Computed values

When CN in Pnnm (+1% uniaxial strain along [010], other dimensions held) is calculated with HSE06+BSE, the refractive index at 589 nm with excitons is 2.284. When CN (Pbca) is measured, the refractive index is 1.462 (film, at 670 nm, 100 K, two-laser interferometry). When zinc blende aluminum nitride (+1.12% shear deformation between [110] and [001]) is calculated with G0W0+BSE, the refractive index at 589 nm with excitons is 2.233. Experiment gives unstrained AlN (wurtzite, P63mc) a refractive index of 2.2 (300 K). When rock-salt SrS in Fm-3m is calculated with HSE06+BSE, the refractive index at 589 nm with excitons is 2.381. When it is measured, the refractive index is 2.107 (at 589 nm, 298 K). When zinc-blende MgSe in F-43m is calculated with HSE06+BSE, the refractive index at 589 nm with excitons is 2.393. In experiments on MgSe (rock salt, Fm-3m), the refractive index is 2.44 (at 589 nm). We ran HSE06+BSE on zirconium dioxide (ZrO2) in Pca21, orthorhombic (+3.6% shear deformation between [001] and [010]) and found that its refractive index at 589 nm with excitons is 2.347. In experiments on unstrained ZrO2 (phase not stated), the refractive index is 2.2 (mean index). When BeAg2I3Br in Cm, monoclinic is calculated with HSE06+BSE, the refractive index at 589 nm with excitons is 2.224. We ran HSE06+BSE on ordered Sr0.5Ca0.5O in P4/mmm, tetragonal (pressurized to 4 GPa) and found that its refractive index at 589 nm with excitons is 2.041. When barium metatantalate (BaTa2O6) in P4/mmm, tetragonal is calculated with HSE06+BSE, the refractive index at 589 nm with excitons is 2.358.